{"formula": "ZrNbF6", "sg": "Fm-3m", "case": "neutral Nb vacancy, 32-atom cell", "xc": "r2SCAN", "remark": "doubtful", "density of states within about 0.4 eV of the Fermi level [states/eV per atom]": 0.648}
{"formula": "wurtzite cadmium selenide", "xc": "RPBE", "calculated band gap [eV]": 0.82, "measured": "band gap 1.73 eV (bulk)"}
{"formula": "nickel", "case": "(001)-oriented slab, about 9 Å thick, with Fe for the outermost Ni", "xc": "PBEsol", "net moment [μB per atom]": 1.45}
{"formula": "α-silver gallium oxide(112̄0)", "case": "7.5 Å film", "xc": "HSE06@PBE", "calculated band gap [eV]": 1.92, "measured": "bulk AgGaO2 (3-layer polytype, R-3m): band gap 2.5 eV (powder, diffuse reflectance)"}
{"formula": "Ge1 O6 Si2", "sg": "C222, No. 21", "xc": "rigid-ion Morse (force field)", "volume [Å³ per atom]": 14.9}
{"formula": "rutile vanadium dioxide(100)", "case": "9.1 Å film", "xc": "PBE", "work function [eV]": 5.60, "measured": "VO2 (P21/c): work function 4.81 eV"}
{"formula": "Au1 Pd1 Sn8", "sg": "C2, No. 5", "case": "Bi-for-Sn substitution (BiSn) (site 2 of 2), 1 in 24", "xc": "PBEsol", "density of states within about 0.4 eV of the Fermi level [states/eV per atom]": 0.404}
{"formula": "Ga4Al4N2As5P", "sg": "Cm", "xc": "RPBE", "remark": "doubtful: it includes the strain energy of another functional's geometry", "energy of mixing from Ga2Al2NP3 and Ga2Al2NAs3 in the Cm structure [meV/atom]": 11.44}
{"formula": "Ag2 Bi1 Cs3 K1 Sb1", "sg": "Pm, No. 6", "xc": "PET-MAD-S 1.6 (machine-learned potential)", "shear modulus (Hill average) [GPa]": 6.95, "Young's modulus (Hill average) [GPa]": 18.13, "highest zone-centre vibration of the computed cell [cm⁻¹]": 178.5, "energy of mixing from K4Ag2SbBi and Cs4Ag2SbBi in the Amm2 structure [meV/atom]": 10.27}
{"formula": "vacancy-ordered double perovskite Rb2TeCl6", "sg": "Fm-3m", "case": "(111) surface, 6.1 Å film", "xc": "HSE06@PBE", "ionization potential [eV]": 6.74}
{"formula": "K1 Pb2", "sg": "Fd3̄m, No. 227", "case": "neutral Pb vacancy defect (VPb), 24-atom cell", "xc": "PBE", "mean outward shift of the defect site's first shell of neighbours [Å]": 0.004, "largest shift of a host atom [Å]": 0.048}
{"formula": "Bi2 S3 Sb2 Te3", "sg": "C2/m, No. 12", "case": "free-standing 2D crystal, 1 layer", "xc": "optB88-vdW", "electron affinity [eV]": 4.95}
{"formula": "AlPSe4", "sg": "C2", "case": "neutral Se-on-P antisite, 36-atom cell, from the pure elements", "xc": "rev-vdW-DF2", "defect formation energy [eV]": 1.94}
{"formula": "rock salt aluminum nitride", "case": "Si-for-Al substitution (SiAl), 1 in 27", "xc": "LDA", "net spin moment of the cell [μB]": 0.933, "largest spin moment on one atom [μB]": 0.423}
{"formula": "ordered Hf₀.₅Zr₀.₅N", "sg": "C2/m, No. 12", "xc": "PBEsol", "energy of formation [eV per atom]": -1.98}
{"formula": "Co1 Fe4(100)", "sg": "C2/m, No. 12", "case": "3.5 Å film", "xc": "EAM (force field)", "surface energy [J/m²]": 1.66}
{"formula": "Si6Ge5Sn", "sg": "P3m1", "case": "P substituting for Si (site 4 of 6), 1 in 18", "xc": "PBEsol", "substitution energy [eV]": -0.10}
{"formula": "Bi2 Ca1(001)", "sg": "Cmcm, No. 63", "case": "4.5 Å film", "xc": "r2SCAN", "surface energy [J/m²]": 0.47}
{"formula": "Ge2SSe", "sg": "Pmc21", "xc": "rev-vdW-DF2", "volume [Å³ per atom]": 22.2}
{"formula": "Ag1 In1(112̄0)", "sg": "P6̄m2, No. 187", "case": "4.8 Å film", "xc": "PBEsol", "mean distance to the nearest neighbour [Å]": 2.792, "distance between the film's outermost nuclei [Å]": 3.499, "shortest distance between two atoms [Å]": 2.732}
{"formula": "Ag2BrI", "sg": "R3m", "case": "(11-20) surface, 6.7 Å film", "xc": "RPBE+D3", "electron affinity [eV]": 3.57}
{"formula": "Mo1 Se1 Te1", "sg": "P3̄m1, No. 164", "case": "free-standing 2D crystal, 3 layers", "xc": "rev-vdW-DF2", "remark": "doubtful", "electron affinity [eV]": 3.90}
{"formula": "Ti1 W4(100)", "sg": "C2/m, No. 12", "case": "6.4 Å film", "xc": "EAM (force field)", "surface energy [J/m²]": 3.18}
{"formula": "wurtzite indium antimonide(101̄0)", "case": "15.9 Å film", "xc": "HSE06", "ionization potential [eV]": 4.86, "measured": "InSb (F-43m): ionisation energy 4.77 eV (photothreshold)"}
{"formula": "Hf1 Ta1 Te8 V1 Zr1", "sg": "P2/m, No. 10", "xc": "LDA", "remark": "doubtful: it includes the strain energy of another functional's geometry", "energy of mixing from HfZrTa2Te8 and HfZrV2Te8 in the P2/m structure [meV/atom]": 1.322}
{"formula": "ordered Hf₀.₅Zr₀.₅O₂", "sg": "P4̄m2, No. 115", "case": "neutral Zr vacancy defect (VZr), 24-atom cell", "xc": "PBE", "net spin moment of the cell [μB]": 4, "largest spin moment on one atom [μB]": 0.691}
{"formula": "potassium", "sg": "Im3̄m, No. 229", "case": "neutral vacancy (VK), 32-atom cell, from the pure elements", "xc": "PET-OMAD-S (machine-learned potential)", "defect formation energy [eV]": 0.28, "measured": "K (bcc, Im-3m): vacancy formation energy 0.34 eV"}
{"formula": "Ag2 Au1(101̄1)", "sg": "P3̄m1, No. 164", "case": "7.2 Å film", "xc": "PBEsol", "work function [eV]": 4.84}
{"formula": "Mo1 Ti1", "case": "(001)-oriented slab, about 10 Å thick ({211} on the underlying cubic axes), with Hf for the outermost Ti", "xc": "PW91", "density of states within about 0.2 eV of the Fermi level [states/eV per atom]": 1.182}
{"formula": "ordered NiGe₀.₅Si₀.₅(100)", "sg": "P2₁, No. 4", "case": "14.0 Å film", "xc": "PBE", "density of states within about 0.2 eV of the Fermi level [states/eV per atom]": 0.425}
{"formula": "Mo1 Se1 Te7 W3", "sg": "Pm, No. 6", "xc": "LDA", "remark": "doubtful: it includes the strain energy of another functional's geometry", "energy of mixing from W3MoTe8 and W3MoSe8 in the Pm structure [meV/atom]": 20.30}
{"formula": "Rh3 Se8", "sg": "R3̄, No. 148", "xc": "PBEsol", "lattice constant a [Å]": 8.463, "lattice constant c [Å]": 10.13, "density [g/cm³]": 7.454, "mean distance to the nearest neighbour [Å]": 2.455, "mean distance from Rh to its 6 nearest neighbours [Å]": 2.480, "measured": "a = 8.544, c = 10.197 Å (diffraction)"}